| compound | symmetry | system | method | remark | volume per atom [Å³/atom] | measured |
|---|---|---|---|---|---|---|
| PbSrFeBiO6 | F-43m | at 3 GPa | DFT (PBEsol) | not the ground state | 13 | - |
| zincblende ZnO | - | - | SevenNet-0 (machine-learned potential) | - | 12 | ZnO (P63mc): volume 11.90 Å³/atom (293 K, diffraction) |
| alpha-cristobalite SiO₂ | - | - | BKS (force field) | - | 13 | volume 14.27 Å³/atom (296 K, diffraction) |
| ZnNi₃O₄ | R3̄m | +2% (0001) biaxial strain | DFT (PBEsol) | - | 9 | - |
| Ge₂Sn₃SiN₈ | Pm | +1.5% (100) biaxial strain | DFT (PBE) | - | 15 | - |
| hcp Ag | - | - | SCC-DFTB (tight binding) | - | 19 | volume 17.81 Å³/atom (diffraction) |
| Li₄CoTeO₆ | C2 | - | PBE+U | - | 10 | - |
| La₂Ba₂CuO₆ | I4/mmm | - | DFT (PBE) | - | 17 | - |